crystal  space group  system  theory  remark  result  experiment
Fe4ZrSi3  No. 123  -  hybrid DFT (HSE06)  doubtful  calculated Eg (direct) 0.620 eV  -
alpha-Bi2SeO5  No. 39  +1.6% (100) biaxial strain, out-of-plane dimension fixed  AK13  -  calculated Eg (direct) 3.993 eV  -
Be3N2  No. 194  +1.2% isotropic strain within the (0001) plane  DFT (r2SCAN)  -  calculated Eg (direct) 5.367 eV  Be3N2 (Ia-3): band gap 3.8 eV (film, ellipsometry)
layered perovskite K2ZnF4  -  -  DFT-PBEsol  -  calculated Eg (direct) 5.649 eV  -
Ba2AuN  No. 166  -  WC  -  calculated Eg (direct) 0.565 eV  -
GaAlAsSb  No. 160  -  PBEsol0  -  calculated Eg (direct) 1.116 eV  -
BaCu2O2  No. 141  -  sX-LDA  -  calculated Eg (direct) 2.982 eV  -
In4HfO8  No. 12  -  hybrid DFT (HSE06)  -  calculated Eg (direct) 3.270 eV; Hill shear modulus 48.46 GPa; polycrystalline Young's modulus (Hill) 129.6 GPa; Voigt-Reuss-Hill Poisson ratio ν_VRH 0.337; polycrystalline longitudinal elastic wave velocity vl 5.434 km/s; isotropic aggregate VS 2.692 km/s  -
Mg4SbPN6  No. 8  -  RS-DDH  -  calculated Eg (direct) 4.478 eV  -
KYF4  P4/mmm  -  GW (G0W0@r²SCAN)  -  calculated Eg (direct) 10.67 eV  -
CuAu-ordered CuInS2  P-4m2  -  HISS  -  calculated Eg (direct) 1.820 eV; direction-averaged hole mass mh (harmonic mean) 0.417 m₀  CuInS2 (chalcopyrite, I-42d): band gap 1.53 eV (300 K); CuInS2 (roquesite, I-42d): hole mass 1.3 m_e (Hall effect)
TiGeO4  No. 13  using the SnGeO4 cell parameters  DFT-PBEsol  -  calculated Eg (direct) 2.148 eV  -
NaLiTeO4  I-4  -  evGW0@r²SCAN  -  calculated Eg (direct) 7.073 eV  -
CsBiIn2Br6  No. 146  -  HISS  -  calculated Eg (direct) 3.393 eV; direction-averaged hole mass mh (harmonic mean) 1.084 m₀; Hill shear modulus 1.63 GPa; polycrystalline Young's modulus (Hill) 4.68 GPa; elastic constant C11 14.09 GPa; elastic constant C12 12.68 GPa  -
ScNaSe2  R3m  -  hybrid DFT (HSE06)  -  calculated Eg (direct) 2.938 eV  -
MgIn2SnAs4  No. 121  +1.5% isotropic strain within the (001) plane  hybrid DFT (HSE06)  -  calculated Eg (direct) 0.689 eV; strain energy Es 2.868 meV per atom; mean in-plane normal stress in the tension-positive convention 1.075 GPa  -